At the WC level, Cr4NbHf (No. 216) shows a calculated band gap of 0.0 eV.

At the HSE06@PBE level, a freestanding sheet of Ag2BrI (bilayer, 180° twist, I on top of Ag) shows a calculated smallest direct gap of 2.289 eV.

According to HSE06, AlSe (No. 139) has a formation energy of -0.6 eV per atom.

According to EV93, a sheet of SnHgSe2 (remark: doubtful) has an ionization energy of 4.3 eV.

At the HSE06 level, Ta5V5Cu2 (Pmmm) (1 + 1 superlattice) shows a calculated band gap of 0.0 eV.

At the TPSS level, BiAl2Cs2AsH2 (No. 156) (1/1 superlattice) shows a formation energy of -0.3 eV per atom.

According to HSE06, Nb6CoRh (Pm-3) (1 + 1 superlattice) has a formation energy of -0.1 eV per atom.

At the PET-OMat-S (machine-learned potential) level, In (No. 166) shows a volume of 28 Å³ per atom. Experimentally, In (I4/mmm) has a volume of 26.14 Å³/atom (diffraction).

According to r2SCAN+D3(BJ)-ATM, GaZnTi (No. 194) has a density of states within about 0.4 eV of the Fermi level of 0.409 states/eV per atom.

At the HSE06 level, U2SOTe2 (No. 115) (1/1 superlattice) shows a largest spin moment on one atom of 2.040 μB.

According to HSE06, WMoN4 (No. 187) (1/1 superlattice) has a density of 9.958 g/cm³, a mean distance to the nearest neighbour of 1.623 Å, a lattice constant a of 2.893 Å, a lattice constant c of 7.726 Å, a mean distance from Mo to its 6 nearest neighbours of 2.072 Å and a mean distance from W to its 6 nearest neighbours of 2.080 Å.

According to r2SCAN, Zr4CuZnGa2 (R-3m) has a density of states within about 0.4 eV of the Fermi level of 0.626 states/eV per atom.

At the MACE-MPA-0 (machine-learned potential) level, ZrScCu4Ag6 (Pmn21) (2 + 2 superlattice) shows a shear modulus (Hill average) of 43.74 GPa, a Young's modulus (Hill average) of 115.2 GPa, a Poisson's ratio (Hill average) of 0.317, a longitudinal speed of sound in a polycrystal of 4.351 km/s, a transverse speed of sound in a polycrystal of 2.253 km/s and an elastic Debye temperature of 294.0 K.

At the HSE06 level, HgAuCsSe2 (No. 67) shows a calculated band gap of 2.1 eV.

At the LDA level, cubic perovskite NbBaO3 (No. 221) shows a density of states within about 0.4 eV of the Fermi level of 0.251 states/eV per atom.

According to HSE06, NbNaO3 (No. 99) has an onset of strong absorption (10 per μm) of 4.290 eV, a reflectance at 589 nm of 12.37 %, a refractive index at 589 nm of 2.085, an extinction coefficient at 589 nm of 0.000, a refractive index at 193 nm of 2.543 and an extinction coefficient at 193 nm of 1.226.

At the BEEF-vdW level, Co2HfGe2 (I4/mmm) shows a formation energy of -0.4 eV per atom.

According to B1WC, YLuAg2Te4 (P-3m1) (1 + 1 superlattice) has a calculated band gap of 1.3 eV.

At the PBEsol level, Y2SrSe2S2 (No. 10) (3/3 superlattice) shows an electron effective mass of 0.42 electron masses.

According to r2SCAN+rVV10, YLaAs2Te2 (No. 26) (1/1 superlattice) (remark: doubtful: it includes the strain energy of another functional's geometry) has a formation energy of -1.4 eV per atom.

According to r2SCAN+SOC, HgCdS2 (No. 123) (1/1 superlattice) has a calculated band gap of 0.0 eV.

At the HSE06 level, chalcopyrite MgSiAs2 shows a density of 3.600 g/cm³, a mean distance to the nearest neighbour of 2.421 Å, a lattice constant a of 5.909 Å, a lattice constant c of 10.69 Å and a mean distance from As to its 4 nearest neighbours of 2.486 Å. Experimentally, MgSiAs2 (I-42d) has a = 5.908, c = 10.6 Å.

According to r2SCAN+rVV10, HfZrTi2Se2Te6 (Pm) (1 + 1 superlattice) (remark: doubtful: it includes the strain energy of another functional's geometry) has a formation energy of -1.0 eV per atom.

At the vdW-DF3-opt2 level, Ga2PtNiZr8 (No. 89) shows a density of states within about 0.4 eV of the Fermi level of 1.243 states/eV per atom.

According to HSE06, W4TaZrHf2Si4 (No. 38) (1/1 superlattice) has a calculated band gap of 0.0 eV.

At the rMS-RPBEl level, BaSrC4 (C2/m) (2 + 2 superlattice) shows a formation energy of -0.1 eV per atom.

At the PET-OMAD-S (machine-learned potential) level, CuAgAs2S2 (P21/c) (2 + 2 superlattice) shows a shear modulus (Hill average) of 17.55 GPa, a Young's modulus (Hill average) of 47.92 GPa, a Poisson's ratio (Hill average) of 0.365, a longitudinal speed of sound in a polycrystal of 4.006 km/s, a transverse speed of sound in a polycrystal of 1.845 km/s and an elastic Debye temperature of 225.4 K.

According to r2SCAN, SnInTi6 (No. 11) (2/2 superlattice) has a formation energy of -0.3 eV per atom.

According to PBEsol, Rh2MnY2 (No. 71) has a formation energy of -0.5 eV per atom.

At the HSE06 level, Ir2Ru4Zr3Hf3 (No. 51) (2/2 superlattice) shows a density of states within about 0.4 eV of the Fermi level of 0.266 states/eV per atom.

According to r2SCAN, a freestanding sheet of NiTe (bilayer, 180° twist, Te on top of Ni) has a density of states within about 0.2 eV of the Fermi level of 0.775 states/eV per atom.

At the r2SCAN level, AuCuAgI2Br2 (No. 5) (1/1 superlattice) shows a volume of 31 Å³ per atom.